Calculated properties

Compound; Space group; Case; Theory; Remark; Average volume per atom [Å3/atom]; experiment
MgCdZn₄O₆; Cm; -; PBE; -; 13.0; -
Cs2RbI3; I4/mmm; -; MACE-MPA-0+D3(BJ) (machine-learned potential); -; 53.3; -
zinc-blende ZnS; F-43m; +1% biaxial strain in the (111) plane; MS2; -; 19.8; unstrained ZnS (F-43m): volume 19.09 Å³/atom (diffraction)
AgIn; P4mm; started as P4mm; MACE-MPA-0 (machine-learned potential); doubtful: it relaxed to a cell whose proportions differ from the given one's by over 8%; 21.6; -
Zn₂SSe; P3m1; +0.5% uniaxial strain along [0001]; PBEsol; -; 20.9; -
Ba₄ScSbTa₂O₁₂; P4/mmm; +1% uniaxial strain along [110]; PBEsol; -; 14.3; -
CoPtCu2; P2/m; -; MACE-MPA-0 (machine-learned potential); -; 12.9; -
SiS₂; P2₁/c; -; PET-OMAD-S+D3(BJ) (machine-learned potential); -; 20.9; SiS2 (I-42d): volume 21.34 Å³/atom (diffraction)
CaMn₄O₈; R3̄m; -; SevenNet-l3i5 (machine-learned potential); -; 13.6; -
ZnSiN₂; R3m; -2.4% biaxial strain in the (0001) plane; PBE; -; 10.4; -
InS; P6₃mc; -; PBEsol; -; 26.9; InS (Pnnm): volume 23.29 Å³/atom (diffraction)
SrSnO₃; Imma; +1.6% uniaxial strain along [100]; rigid-ion Morse (force field); -; 13.5; unstrained SrSnO3 (Pnma): volume 13.07 Å³/atom (diffraction)